G0W0 with the Bethe-Salpeter equation (from r2SCAN) run on wolframite-type MgWO4 (P2/c) finished: calculated Eg^opt (G0W0+BSE) = 4.43 eV, lowest zero-momentum exciton energy EX (G0W0/BSE) = 4.47 eV, calculated exciton binding energy Eb accounted for in the optical band gap = 1.08 eV; vs expt.: band gap 4.06 eV (wolframite, direct, optical absorption)
strained cells' stresses (r2SCAN+rVV10) run on InSbTe3 (R3m) finished: longitudinal elastic stiffness given to AMSET = 45 GPa
r2SCAN+U run on Cu₃Ti₄O₁₂ (Immm) finished: volume = 10.4 Å3/atom
vdW-DF-cx run on LaSnBi (Cmcm) finished: net magnetization = 0.00 μB/atom
DFT (r2SCAN) run on Ti₂TaTl (Fm-3m) finished: volume = 18.2 Å3/atom
DFT (r2SCAN) run on La₂Pt₄Cu₃ (151) (Cmce) finished: workfunction = 3.68 eV
DFT (r2SCAN) run on rhodochrosite (MnCO₃) (R-3c) finished: volume = 10.2 Å3/atom; vs expt.: volume 10.29 Å³/atom (295 K, diffraction)
DFT (r2SCAN) run on RbAg₂AsS₄ (101) (I-42m) finished: surface energy γ = 0.22 J/m^2
hybrid DFT (HSE06) run on SrSnTeO₆ (P312) finished: net magnetization = 0.00 μB/atom
Boltzmann equation in r2SCAN run on Y₂MoO₆ (P2/c), temperature: 300 finished: r²SCAN-calculated mean κph at 300 K = 3.87 W/m-K, lattice contribution to the thermal conductivity along the least conducting axis at 300 K, calculated by solving the BTE with the r²SCAN functional = 3.22 W/m-K, r2SCAN Boltzmann-transport lattice thermal conductivity anisotropy (highest/lowest direction) at 300 K = 1.48, mean phonon Γ/ω at 300 K (r2SCAN BTE) = 2.37 %, off-diagonal share of the lattice thermal conductivity at 300 K from r2SCAN Boltzmann transport = 16.60 %
Boltzmann equation in the hybrid HSE06 run on CuGaSeS (I2₁2₁2₁) finished: ratio of coherences' conductivity κC to total lattice thermal conductivity at 300 K (Boltzmann equation, HSE06) = 2.00 %, κL anisotropy (max/min) at 300 K from the HSE06 phonon BTE = 1.07, LTC in the most thermally resistive direction at 300 K from the phonon Boltzmann equation at the HSE06 level = 6.30 W/m-K, phonon ⟨Γ/ω⟩ at 300 K (HSE06, BTE) = 2.90 %, HSE06 lattice thermal conductivity κ_lat at 300 K, averaged over x, y and z = 6.54 W/m-K
DFT (r2SCAN) run on InB₃O₆ (C2) finished: modulus of rigidity (G) = 22 GPa, tensile modulus = 61 GPa
the Bethe-Salpeter equation for an X-ray absorption spectrum (on r2SCAN's bands) run on Al₂GeS (I-42d) finished: BSE absorption cross-section at the first S K-edge peak = 0.27 Mb
r2SCAN+rVV10 run on LiCeF₅ (I4₁/a) finished: modulus of rigidity (G) = 39 GPa, tensile modulus = 98 GPa
r2SCAN with the gap of HSE06, with independent particles run on BSb (F-43m) finished: film k at 193 nm = 3.21, Re(ñ) of the film at 193 nm = 2.26, absorber thickness for OD = 3 at λ = 193 nm = 32 nm
DFT (r2SCAN) run on Y2Ge5 (Pmmn) finished: calculated band-gap energy = 0.00 eV
DFT (r2SCAN) run on Mo₃Al₈ (10-1) (C2/m) finished: workfunction = 3.97 eV
DFT (r2SCAN) run on Ti2SnC MAX phase (P63/mmc), (10-10) surface finished: workfunction = 3.94 eV
DFT (r2SCAN) run on TiIn₃ (I4/mmm) finished: modulus of rigidity (G) = 47 GPa, tensile modulus = 118 GPa
DFT-PBEsol run on LuBeGe (P-6m2) finished: square-wire resistivity ρ (w = 8 nm, T = 300 K) = 26.8 μΩ-cm
r2SCAN+rVV10 run on Sr₅In₂Bi₆ (Pbam) finished: width of the energy window where the principal components of Re ε differ in sign = 0.01 eV, C* value in CIELAB colour space = 5, L* = 71, CIE a* = 0.00, colour coordinate b* = -5, plasma energy (minimum over polarisation directions) = 0.66 eV
DFT-PBEsol run on Zr3Co3Tl (Cmcm) finished: logarithmic average phonon frequency ω_log = 14.0 meV, λL (clean limit) = 81 nm, intrinsic coherence length ξ0 = 135 nm, superconducting gap anisotropy on the Fermi surface = 51 %, electron–phonon coupling constant times mean square phonon energy = 165 meV²
DFT (r2SCAN) run on RaMn2P2 (I4/mmm) (remark: without scattering by spins) finished: isotopically pure average lattice thermal conductivity at 300 K (r2SCAN, BTE) = 5.35 W/m-K
hybrid DFT (HSE06) run on brunogeierite (Fe₂GeO₄) finished: calculated band-gap energy = 1.71 eV; vs expt.: optical gap 2.3 eV (spinel, single crystal, approximate, optical absorption edge)
Boltzmann equation in r2SCAN+rVV10 run on Ge₂Te₃ (P-31m) finished: off-diagonal share of the lattice thermal conductivity at 300 K from r2SCAN Boltzmann transport = 6.13 %, mean phonon Γ/ω at 300 K (r2SCAN BTE) = 2.56 %
linear response in r2SCAN run on Sc2Ni2Sn (P4/mbm) finished: EPC constant λ calculated with r2SCAN = 0.44
Boltzmann equation in r2SCAN+rVV10 run on Ga₂GeTe (I-42d) finished: off-diagonal share of the lattice thermal conductivity at 300 K from r2SCAN Boltzmann transport = 1.45 %, r2SCAN Boltzmann-transport lattice thermal conductivity anisotropy (highest/lowest direction) at 300 K = 1.16, lattice contribution to the thermal conductivity along the least conducting axis at 300 K, calculated by solving the BTE with the r²SCAN functional = 9.56 W/m-K, mean phonon Γ/ω at 300 K (r2SCAN BTE) = 0.90 %, direction-averaged lattice thermal conductivity κL at 300 K from dispersion-corrected r2SCAN = 10.6 W/m-K
DFT (r2SCAN) run on Co7Ge3 (C2/m) finished: modulus of rigidity (G) = 73 GPa, tensile modulus = 194 GPa
DFT (r2SCAN) run on Ag2BeSnS4 (I-4) finished: crystal density = 4.61 g cm⁻³, energy above the convex hull of competing phases = 2 meV/atom, crystal binding energy relative to isolated atoms = 3.61 eV/atom
the Boltzmann equation for a metal (r2SCAN, scaled by Ziman's formula, with PBEsol's spin-orbit correction) run on A15 Ta₃Sb finished: electrical resistivity due to phonon scattering at 77 K in the Ziman approximation, using r2SCAN with any correction for spin-orbit interaction = 17.23 μΩ-cm
a fit to the RPA's screening (on r2SCAN's bands) run on Al2Ge4O11 (P-1) finished: screening parameter μ = 1.34 Å⁻¹
DD-RSH-CAM, as a correction to r2SCAN run on ZnGeO₃ ilmenite (0001) finished: depth of the valence band maximum below the vacuum level from DD-RSH-CAM = 8.41 eV, E_vac − E_CBM (DD-RSH-CAM) = 2.57 eV